MACE-MPA-0+D3(BJ) (machine-learned potential) gives Al4TeSe2S (space group P3m1) a lowest zone-center optical phonon frequency (negative if imaginary) of 20.68 cm⁻¹.
In the lab, unstrained Li3PO4 (Pmn21) shows a refractive index of 1.557 (at 589 nm, middle principal value, optical mineralogy). PBEsol gives Li3PO4 (space group Pmn21) (in the unit cell of Li3VO4) a lowest zone-center optical phonon frequency (negative if imaginary) of 148.9 cm⁻¹, an average electronic part of the relative permittivity of 2.517 and a static refractive index n(0) averaged over directions of 1.587.
GFN1-xTB (tight binding) predicts that GeSi3 (space group Pmc21) (shear strain of +4.5% between the [001] and [100] directions) has a lowest zone-center optical phonon frequency (negative if imaginary) of 64.46 cm⁻¹.
PBE gives LiBeAs (space group P4/nmm) (+1.5% (110) biaxial strain) a lowest zone-center optical phonon frequency (negative if imaginary) of 108.4 cm⁻¹, an average electronic part of the relative permittivity of 9.258 and a static refractive index n(0) averaged over directions of 3.043.
PBE+D3(BJ) predicts that SrAgAs (space group P63/mmc) has a lowest zone-center optical phonon frequency (negative if imaginary) of 43.86 cm⁻¹.
MACE-MPA-0+D3(BJ) (machine-learned potential) predicts that Mg3CdZn2O6 (space group P3m1) has a lowest zone-center optical phonon frequency (negative if imaginary) of 41.34 cm⁻¹.
Experimentally, unstrained SiO2 (α-quartz, P3121) has an electronic permittivity of 2.4. PBEsol gives alpha-quartz SiO2 (space group P3221) (under uniaxial strain of +2% in the [0001] direction) a lowest zone-center optical phonon frequency (negative if imaginary) of 113.7 cm⁻¹ and an average electronic part of the relative permittivity of 2.459.
SevenNet-l3i5 (machine-learned potential) predicts that Y2ScAlO6 (space group P-6m2) has a lowest zone-center optical phonon frequency (negative if imaginary) of 98.96 cm⁻¹.
PBE+D2 predicts that wurtzite AlN (space group P63mc) (under uniaxial strain of +2% in the [0001] direction) has a lowest zone-center optical phonon frequency (negative if imaginary) of 223.9 cm⁻¹.
PET-OMat-S (machine-learned potential) predicts that GeSnO3 (space group Amm2) has a lowest zone-center optical phonon frequency (negative if imaginary) of -218.7 cm⁻¹.
SevenNet-l3i5 (machine-learned potential) predicts that Hg2Cd4Se5Te (space group P3m1) has a lowest zone-center optical phonon frequency (negative if imaginary) of 16.64 cm⁻¹.
SevenNet-0 (machine-learned potential) gives InGaScAlS6 (space group Cm) a lowest zone-center optical phonon frequency (negative if imaginary) of 62.44 cm⁻¹.
SevenNet-l3i5 (machine-learned potential) gives AgCrZrSe4 (space group P2/m) a lowest zone-center optical phonon frequency (negative if imaginary) of 19.44 cm⁻¹.
PBEsol predicts that alpha-Sc (+1.5% (10-10) biaxial strain) has a lowest zone-center optical phonon frequency (negative if imaginary) of 131.3 cm⁻¹.
r2SCAN gives Ge2SSe3 (space group C2) a lowest zone-center optical phonon frequency (negative if imaginary) of 57.89 cm⁻¹, an average electronic part of the relative permittivity of 6.217 and a static refractive index n(0) averaged over directions of 2.493.
PBEsol predicts that ZnSiCS (space group P3m1) has a lowest zone-center optical phonon frequency (negative if imaginary) of 119.4 cm⁻¹, an average electronic part of the relative permittivity of 7.817, a static refractive index n(0) averaged over directions of 2.796 and a Δn (ne − no) of 0.268.
PBE predicts that Rb3Cl2Br (space group P-3m1) has a lowest zone-center optical phonon frequency (negative if imaginary) of 59.11 cm⁻¹, an average electronic part of the relative permittivity of 2.657, a static refractive index n(0) averaged over directions of 1.630 and a Δn (ne − no) of -0.003.
PET-OMat-S (machine-learned potential) predicts that W2ZrTiN4 (space group Pmm2) has a lowest zone-center optical phonon frequency (negative if imaginary) of -156.8 cm⁻¹.
PBEsol gives Ba3ZrHf2O9 (space group P4/mmm) (+1% (001) biaxial strain) a lowest zone-center optical phonon frequency (negative if imaginary) of 62.48 cm⁻¹, an average electronic part of the relative permittivity of 4.791, a static refractive index n(0) averaged over directions of 2.189 and a Δn (ne − no) of 0.003.
PBEsol predicts that L12 CrPt3 (space group Pm-3m) has a lowest zone-center optical phonon frequency (negative if imaginary) of 124.4 cm⁻¹.
Tersoff (force field) predicts that Ge5Si3 (space group P3m1) (P = 4 GPa) has a lowest zone-center optical phonon frequency (negative if imaginary) of 79.17 cm⁻¹.
PBEsol gives a two-dimensional crystal of WTe2 (uniaxial strain of +1.6% in the sheet plane, transverse to the shortest primitive vector) a lowest zone-center optical phonon frequency (negative if imaginary) of 121.7 cm⁻¹.
PBE+D3(BJ) predicts that CdHgBr2I2 (space group P-4m2) has a lowest zone-center optical phonon frequency (negative if imaginary) of 13.15 cm⁻¹.
GFN1-xTB (tight binding) gives hcp Cu (+2.4% biaxial strain parallel to (11-20), zero out-of-plane strain) a lowest zone-center optical phonon frequency (negative if imaginary) of 55.46 cm⁻¹.